Task: estimate the HSE06 result for the (101) α-copper(I) tetrabromoaluminate surface (10.0 Å slab).
Answer: calculated direct band gap 4.278 eV
In experiments on bulk CuAlBr4 (P-42c), the optical gap is 4.39 eV (powder, diffuse reflectance onset).